Computed values

[DFT-PBE] LuTaO4 in P-4m2: harmonic mean of the directional hole effective masses = 1.523 m_0
[rev-vdW-DF2] CdSn2GeO4 in Cm, in the unit cell of ZnSn2GeO4: nearest-neighbor distance averaged over all atoms = 2.106 Å, average distance from the Cd site to its 2 nearest neighbors = 2.264 Å
[HSE06@PBE] SnSiO4 in Cmmm, uniaxial [001] strain of +1%: theoretical VBM–CBM gap = 3.61 eV
[DFT-PBE] Li6PBi in P-6m2, (0001)-plane biaxial strain: -0.75%: cell volume per atom = 17.8 Å3/atom
[rigid-ion Morse (force field)] BaTiO3 in C2221 (remark: doubtful): cell volume per atom = 13.3 Å3/atom [measured: BaTiO3 (R3m): volume 12.84 Å³/atom (diffraction)]
[PBE+D3(BJ)] NbMoS2Se2 in P-6m2, (0001)-plane biaxial strain: -1.5%: unit-cell parameter a = 3.243 Å, c-axis lattice parameter = 12.28 Å, calculated density = 6.101 g/cm3, nearest-neighbor distance averaged over all atoms = 2.487 Å, minimum first-shell distance around S = 2.453 Å, maximum distance from S to its first-shell neighbors = 2.453 Å
[rev-vdW-DF2] Si2GeO6 in C2: cell volume per atom = 12.7 Å3/atom
[WC] CdZnSc4O8 in F-43m: cell volume per atom = 12.3 Å3/atom
[MACE-MPA-0 (machine-learned potential)] Mn3Cu3SbP2 in P-6 (remark: not the ground state): cell volume per atom = 14.2 Å3/atom
[PET-MAD-S 1.6 (machine-learned potential)] rock-salt TlBr in Fm-3m: cell volume per atom = 37.2 Å3/atom [measured: TlBr (Pm-3m): volume 31.52 Å³/atom (diffraction)]
[rVV10] SbBN2 in Cm: theoretical VBM–CBM gap = 0.00 eV
[HSE06@PBE] LaNbO4 in Cmmm: theoretical lowest direct band-gap energy E_dir = 4.561 eV [measured: LaNbO4 (monoclinic fergusonite, C2/c): band gap 4.35 eV (powder, UV-vis diffuse reflectance)]
[DFT-PBE] CuO in P4_2/mmc, (001)-plane biaxial strain: -4.5%: unit-cell parameter a = 2.813 Å, c-axis lattice parameter = 5.344 Å, calculated density = 6.248 g/cm3, nearest-neighbor distance averaged over all atoms = 1.940 Å, minimum first-shell distance around Cu = 1.940 Å, maximum distance from Cu to its first-shell neighbors = 1.940 Å [measured: unstrained CuO (tenorite, C2/c): density 6.508 g/cm³ (299 K)]
[DFT (LDA)] NaTl-type LiCd in Fd-3m: formation enthalpy = -0.29 eV atom⁻¹
[DFT-PBE] MoN in P6_3/mmc, (0001)-plane biaxial strain: +1.5%: unit-cell parameter a = 2.901 Å, c-axis lattice parameter = 11.30 Å, calculated density = 8.870 g/cm3, nearest-neighbor distance averaged over all atoms = 2.176 Å, minimum first-shell distance around Mo = 2.161 Å, maximum distance from Mo to its first-shell neighbors = 2.221 Å [measured: unstrained MoN (phase not stated): density 9180 kg/m³]
[hybrid DFT (HSE06)] LiHgP in F-43m, ε_biax = +3% in the (111) plane, all other strains zero (remark: doubtful: the gap is so narrow that the bands may be crossed or inverted): theoretical lowest direct band-gap energy E_dir = 0.104 eV